First-principles data

Within r2SCAN+rVV10, Pb3STeSe (space group C2/m) (-2.4% biaxial strain in the (100) plane) is found to have a V/N of 29.0 Å3/atom.
As measured, unstrained ZnS (10-layer polytype, P63mc) has a volume of 19.76 Å³/atom (diffraction). Within PET-OMAD-S (machine-learned potential), zinc(II) sulfide (ZnS) (space group #186) (uniaxially strained by +1.2% along [11-20]) is found to have a V/N of 19.3 Å3/atom.
When Ca3SiO (Pnma) is measured, the volume is 20.98 Å³/atom (diffraction). Within GAM, Ca3SiO (space group Imma) is found to have a V/N of 21.1 Å3/atom.
In the lab, unstrained Ga5CoU (P4/mmm) shows a volume of 17.21 Å³/atom (diffraction). Ga5CoU (space group #123) (uniaxially strained by +3% along [001]) was studied in DFT-PBEsol, where its V/N equals 16.7 Å3/atom.
CBr2OS (space group #14) was studied in vdW-DF2, where its V/N equals 25.0 Å3/atom.
Within rev-vdW-DF2, OsKOCl4 (space group #12) (uniaxially strained by +1.6% along [010]) is found to have a V/N of 22.2 Å3/atom.
Within DFT-HSE06, Ga3In2P4As (space group #8) is found to have a V/N of 22.8 Å3/atom.
Experimentally, SrO2 (I4/mmm) has a volume of 13.76 Å³/atom (diffraction). Within PET-OMAD-S (machine-learned potential), strontium dioxide (SrO2) (space group #139) is found to have a V/N of 13.6 Å3/atom.
Pt4LiCa2Ge3 (space group #115) was studied in DFT-PBEsol, where its V/N equals 18.0 Å3/atom.
Within DFT-r2SCAN, ScZn2PN4 (space group #82) is found to have a V/N of 11.3 Å3/atom.
Al2CuNi (space group #44) was studied in MS-PBEl, where its V/N equals 12.8 Å3/atom.
Experimentally, USb2 (P4/nmm) has a volume of 26.59 Å³/atom (diffraction). uranium diantimonide (USb2) (space group #129) was studied in DFT-PBEsol (remark: not the ground state), where its V/N equals 25.7 Å3/atom.
Within DFT-PBEsol, Y2MnNi4As3 (space group P-4m2) is found to have a V/N of 15.2 Å3/atom.
GaRuV (space group #194) was studied in DFT-HSE06, where its V/N equals 13.5 Å3/atom.
Within DFT-PBEsol, MgVN2 (space group R-3m) (no spin) is found to have a V/N of 9.0 Å3/atom.
Within LAK, Cd3ZnS2Se2 (space group P3m1) is found to have a V/N of 26.8 Å3/atom.
Measurements on unstrained In2Ba3O6 (I4/mmm) find a volume of 17.29 Å³/atom (diffraction). In2Ba3O6 (space group #139) (-2.4% (001) biaxial strain) was studied in vdW-DF2, where its V/N equals 18.3 Å3/atom.
TaMoS4 (space group #187) was studied in DFT (LDA), where its V/N equals 17.6 Å3/atom.
ilmenite-type ZnGeO3 (space group R-3) was studied in DFT-r2SCAN, where its V/N equals 9.9 Å3/atom.
Within DFT-r2SCAN, Al2Cu4NbTi (space group #123) (+1% (001) biaxial strain) is found to have a V/N of 13.8 Å3/atom.
Within DFT (LDA), HfPt2SSe5 (space group P3m1) is found to have a V/N of 20.4 Å3/atom.
Within DFT-PBEsol, NbSn2LaO6 (space group #148) is found to have a V/N of 14.9 Å3/atom.
H8N2ClF (space group F-43m) was studied in BEEF-vdW, where its V/N equals 8.5 Å3/atom.
Within PET-MAD-S 1.6 (machine-learned potential), AuAgCs2S2 (space group #187) (P-6m2 site ordering, fraction of unlike pairs = 50%) is found to have a V/N of 29.2 Å3/atom.
HgPbSe2 (space group #38) was studied in DFT (LDA), where its V/N equals 24.2 Å3/atom.
CsMg3CdAs3 (space group Pmm2) was studied in DFT-PBEsol, where its V/N equals 26.5 Å3/atom.
As measured, ZrSe3 (P21/m) at ambient pressure has a volume of 23.74 Å³/atom (diffraction). Within r2SCAN+D3(BJ), zirconium triselenide (ZrSe3) (space group #63) (at 1 GPa) is found to have a V/N of 23.7 Å3/atom.
Zr2TiHfO2 (space group #1) (at 4.5 GPa) was studied in DFT-r2SCAN, where its V/N equals 14.6 Å3/atom.
Within DFT-PBEsol, Bi3Pd8Sr4Sb (space group #42) (+1.5% (010) biaxial strain) is found to have a V/N of 23.9 Å3/atom.
TiNi5 (space group F-43m) was studied in SOGGA, where its V/N equals 11.2 Å3/atom.
Experimentally, C7H9N (Fdd2) has a volume of 9.48 Å³/atom (120 K, diffraction). C7H9N (space group #43) was studied in rVV10, where its V/N equals 8.9 Å3/atom.
Within DFT-PBEsol, ordered Sn0.5Ge0.25Si0.25 (space group #166) is found to have a V/N of 27.7 Å3/atom.